## orthorhombic Gd₂Zr₃Ge₃ (Amm2)
PBE+U results
largest atomic spin magnetic moment: 6.980 Bohr magnetons

## orthorhombic Al₃As₂Sb (Imm2), -1% biaxial strain parallel to (001)
DFT-PBEsol results
lattice constant a: 4.092 Å
b-axis length: 12.27 Å
unit-cell edge length c: 5.893 Å
ρ: 3.958 g/cm3
avg. NN distance r_NN: 2.485 Å
minimum first-shell distance around As: 2.457 Å

## monoclinic I₂O₅ (iodine pentoxide) (P2₁/c), -1.5% biaxial strain parallel to (010)
vdW-DF-C09 results
calculated band gap: 2.52 eV

## hexagonal YPdAl
DFT (LDA) results
remark: doubtful: it includes the strain energy of another functional's geometry
formation enthalpy: -0.91 eV/atom

## C14 Laves phase TiFe2 (P63/mmc), -4.5% biaxial strain in the (0001) plane
LAK results
remark: doubtful
net magnetization: 1.09 μB per atom

## rock-salt zinc selenide
DFT-PBEsol results
ρ: 6.555 g/cm3
avg. NN distance r_NN: 2.634 Å
lattice constant a: 5.269 Å
average Zn-site bond length (6 nearest neighbors): 2.634 Å
measured: ZnSe (F-43m): density 5.26 g/cm³ (300 K)

## C15b Be₅Au
DFT-r2SCAN results
calculated band gap: 0.00 eV

## tetragonal HfNb₂CN₂ (I4mm)
vdW-DF-cx results
N(E) within ~0.2 eV of E_F: 0.304 states/eV per atom

## hexagonal YRu₃GaBi (P6̄m2)
DFT-PBE results
N(E) within ~0.2 eV of E_F: 1.155 states/eV per atom
largest atomic spin magnetic moment: 0.000 Bohr magnetons

## orthorhombic SrCoOS (Pmmm), under an applied pressure of 4 GPa
DFT-PBE results
N(E) within ~0.2 eV of E_F: 0.658 states/eV per atom
average band velocity magnitude at E_F: 3.361 10⁵ m/s
spin polarisation in the vicinity of the Fermi level: -75.70 %
largest atomic spin magnetic moment: 1.810 Bohr magnetons

## trigonal Cd₃ZnSe₃Te (P3m1)
DFT-HSE06 results
calculated band gap: 1.52 eV

## tetragonal Ba₂LiScO₄ (P4/mmm), under biaxial strain of +1% in the (001) plane, other dimensions fixed
RPBE results
effective mass of electrons: 0.54 m₀

## rhombohedral Ca₃LaTa₃O₁₂ (R3m)
DFT-PBEsol results
effective mass of electrons: 0.74 m₀

## InGa4P4Sb (R3m)
DFT (LDA) results
atomic volume: 22.5 Å^3/atom

## trigonal YScO₃ (yttrium scandate) (P3m1)
SevenNet-0 (machine-learned potential) results
atomic volume: 12.7 Å^3/atom

## 10H-silicon carbide (P3m1)
Tersoff (force field) results
atomic volume: 10.1 Å^3/atom
measured: volume 10.34 Å³/atom (diffraction)

## orthorhombic SrPbZr₂O₆ (Pmm2), -3.6% [010] uniaxial strain, lateral dimensions fixed
DFT-PBE results
strain energy E_s: 15.89 meV/atom
uniaxial stress (tension positive): -9.415 GPa

## trigonal YAl₂Si₂ (P3̄m1), uniaxial [11̄00] strain of -1.2%
PET-OMat-S (machine-learned potential) results
strain energy E_s: 0.830 meV/atom
uniaxial stress (tension positive): -1.118 GPa

## hexagonal VN (vanadium nitride) (P6₃/mmc)
LAK results
atomic volume: 8.7 Å^3/atom
measured: VN (Fm-3m): volume 8.82 Å³/atom (293 K, diffraction)

## rhombohedral LiCuCl₂ (R3̄m)
DFT (LDA) results
effective mass of electrons: 0.37 m₀

## WVS₂Te₂, 2D form
DFT (LDA) results
N(E) within ~0.2 eV of E_F: 0.628 states/eV per atom
largest atomic spin magnetic moment: 0.003 Bohr magnetons

## AuLiZn2 (Fm-3m), on the lattice of AuScZn2
vdW-DF-cx results
bulk modulus B_0: 57 GPa

## MoReS₄, 2D form
DFT-PBE results
N(E) within ~0.2 eV of E_F: 0.545 states/eV per atom

## tetragonal LiScFe₂O₄ (P4/mmm), under an applied pressure of 4 GPa
SevenNet-l3i5 (machine-learned potential) results
atomic volume: 10.9 Å^3/atom